Computed values

According to hybrid DFT (HSE06), KCrP2Se5S2 (C2) has a calculated band gap Eg of 2.7 eV. At the DFT (r2SCAN) level, monoclinic MgSn(PO4)2 (C2/m) shows a heat of formation of -2.4 eV per atom. At the r2SCAN+U level, triclinic vanadium sesquioxide (P-1) shows a shortest V–O distance of 1.93 Å. According to r2SCAN+rVV10, zinc-blende HgSe (F-43m) has a ratio of absorption cross-section to particle volume for a small sphere suspended in water at wavelengths of 400 to 700 nm of 13 μm²/μm³ and a ratio of absorption cross-section to particle volume for a small sphere suspended in water at wavelengths of 700 to 1350 nm of 3.3 μm²/μm³. At the r2SCAN+U level, CoV5(PO4)6 (P1) shows a shear elastic modulus of 40.0 GPa, a modulus of elasticity of 110 GPa, a Poisson's ratio σ of 0.37, a density ρ of 3.43 g/cm^3, a bulk modulus (K) of 134 GPa and a universal anisotropic index of 1.9. According to r2SCAN+rVV10, rhombohedral Rb3InPu3S8 (R-3m) has a plasma energy of 0.27 eV, a root mean square (RMS) electron velocity on the Fermi surface of 0.37 ×10⁵ m/s, a resistivity–mean free path product (ρλ) of 349 ×10⁻¹⁶ Ω m², a ħω_p,min of 0.04 eV, a ħω_p (max) of 0.33 eV and a resistivity–mean free path product along the best axis of 241 ×10⁻¹⁶ Ω m². At the DFT (r2SCAN) level, cubic Ni3TiTe4 (P-43m) shows an unscreened intraband plasma energy of 2.73 eV, a position of the lowest plasmon resonance of 3.93 eV, a width of the transparent region above the plasmon frequency of 0.00 eV, an αs (opaque sample) of 52 %, a visible light transmittance of a 10 nm film of 47 % and an average interband ε₂ between 800 and 2500 nm of 21. At the DFT (r2SCAN) level, tetragonal LaPtCuSn2 (I-4m2) shows a ρ × λ (worst axis) of 17.2 ×10⁻¹⁶ Ω m². At the r2SCAN+SOC level, tetragonal GaCrMoO6 (P4_2nm) shows a Cr orbital magnetic moment (spin quantization axis along c) of -0.026 μ_B and a Cr orbital moment for magnetization along the a axis of -0.027 μ_B. At the DFT (r2SCAN) level, monoclinic La3Zn2Ge4 (C2/m) shows an imaginary part of the interband dielectric function at 0.5 eV of 35, an imaginary part of the interband dielectric function at 0.75 eV of 34, an imaginary part of the interband dielectric function at 1 eV of 30, an imaginary part of the interband dielectric function at 1.25 eV of 28, an imaginary part of the interband dielectric function at 1.5 eV of 26 and an imaginary part of the interband dielectric function at 2 eV of 21. According to DFT (r2SCAN), monoclinic AgAuTeS3 (P2_1/m) has a L* (CIELAB colour) of 66, a CIE a* of 0.00, a CIELAB b* of -2 and a CIE 1976 a,b chroma of 3. At the hybrid DFT (HSE06) level, cubic Fr2NaScBr6 (Fm-3m) shows a calculated smallest valence-to-conduction band separation at the same k-point of 4.56 eV, a calculated Eg^SOC of 4.44 eV and a calculated minimum direct band gap with spin-orbit coupling of 4.46 eV. At the r2SCAN+rVV10 level, tetragonal Sr6As3O2 (I4/mmm) shows a reflectance (λ = 450 nm) of 21 %, a reflectance (λ = 550 nm) of 16 %, a reflectance (λ = 633 nm) of 14 % and a reflectance (λ = 650 nm) of 14 %. According to DFT (r2SCAN), AuZn2 (I4/mmm) has a ratio of absorption cross-section to particle volume for a small sphere suspended in water at wavelengths of 400 to 700 nm of 15 μm²/μm³ and a ratio of absorption cross-section to particle volume for a small sphere suspended in water at wavelengths of 700 to 1350 nm of 1.7 μm²/μm³. At the r2SCAN+rVV10 level, Mo3Te4S2 (P3m1) shows a shortest Mo–S distance of 2.47 Å and a shortest Mo–Te distance of 2.70 Å. At the r2SCAN+rVV10 level, tetragonal La5GaTe4 (I4/m) shows a ⟨q_Bader⟩(La) of 1.50 e, a ⟨q_Bader⟩(Ga) of -1.85 e and a ⟨q_Bader⟩(Te) of -1.41 e. According to DFT (r2SCAN), SrLaCuSi3 (Fmmm) has an incompressibility of 80 GPa. According to DFT (r2SCAN), trigonal LiAcSbH (P3m1) has a VB1–VB2 splitting of 0.31 eV. At the r2SCAN+rVV10 level, orthorhombic ZrSnSeS3 (Pmn2_1) shows a K/μ of 1.78, a longitudinal sound velocity vL of 3.65 km s⁻¹, a transverse acoustic velocity of 2.07 km s⁻¹, an average sound velocity of 2.30 km s⁻¹, a Debye temp. of 237 K and a glass limit of κ_lat of 0.52 W/(m K). At the r2SCAN+rVV10 shifted to the HSE06 gap level, Fr2KGdBr6 (Fm-3m) shows a direct absorption edge (α = 10 μm⁻¹) of 6.54 eV, an optical absorption coefficient for vertical transitions at a wavelength of 589 nm of 0.00 per μm and an ideal solar cell efficiency η (thickness L = 0.5 μm, direct absorption) of 0.0 %. According to r2SCAN+rVV10 shifted to the HSE06 gap, trigonal CsSnAsBr6 (P312) has a real part of the refractive index at 589 nm with the electric field perpendicular to c of 2.22 and an index of refraction along c at a wavelength of 589 nm of 2.16. According to DFT (r2SCAN), tetragonal LaAgZnGe2 (I-4m2) has a Ge quadrupolar coupling magnitude of 43.5 MHz and a maximum germanium nuclear quadrupole resonance (NQR) frequency of 7.15 MHz. At the DFT (r2SCAN) level, orthorhombic Cu3AsSe4 (Pmn2_1) shows an elastic stiffness constant C44 of 23.4 GPa, an elastic stiffness constant C55 of 23.0 GPa and an elastic stiffness constant C66 of 26.4 GPa. According to r2SCAN+U shifted to the HSE06 gap, tetragonal InCrSbO6 (P4_2nm) has a calculated E_onset − Eg of 0.09 eV, a direct absorption edge (α = 10 μm⁻¹) of 2.42 eV, an optical absorption coefficient for vertical transitions at a wavelength of 589 nm of 0.00 per μm and an ideal solar cell efficiency η (thickness L = 0.5 μm, direct absorption) of 18.3 %. According to r2SCAN+U, trigonal MnPdIrO6 (P-31c) has a magnetic moment at the Mn site of 3.85 μ_B, a magnetic moment at the Pd site of 0.04 μ_B, a magnetic moment at the Ir site of -0.87 μ_B and a magnetic moment at the O site of -0.18 μ_B. At the DFT (r2SCAN) level, trigonal Rb3Ag2HgF9 (P-3m1) shows an Ag-site μ_spin magnitude (incl. SOC) of 0.38 μ_B. According to r2SCAN+rVV10, monoclinic C12H8Cl2N4Ni (P2_1/c) has a magnetization of 0.074 T. At the DFT (r2SCAN) level, 99Ru Mössbauer spectroscopy of monoclinic RuRhPt2 (Cm) shows a Ru IS vs. Ru metal of -0.23 mm/s, a Ru quadrupole interaction eQV_zz of 0.17 mm/s, an EFG Vzz (Ru) of 2.21 ×10²¹ V/m² and an asymmetry parameter of the electric field gradient at Ru of 0.83. According to DFT (r2SCAN), monoclinic SrZn11Ga (C2/m) has a hyperbolic bandwidth of 0.00 eV and an average interband ε₂ between 800 and 2500 nm of 70. At the r2SCAN+U+rVV10 level, tetragonal K6FeBr8 (I4/mmm) shows a net magnetic moment μ of 0.3 Bohr magnetons per atom. At the DFT (r2SCAN) level, HfGe (P63/mmc) shows a calculated Eg^SOC of 0.00 eV. Experiment gives HfGe (Pnma) a band gap of 0 eV (metallic, no gap). According to DFT (r2SCAN), YFe4Zn (F-43m) has a L* (CIELAB colour) of 80, a CIE a* of -1, a CIELAB b* of 3 and a CIE 1976 a,b chroma of 3.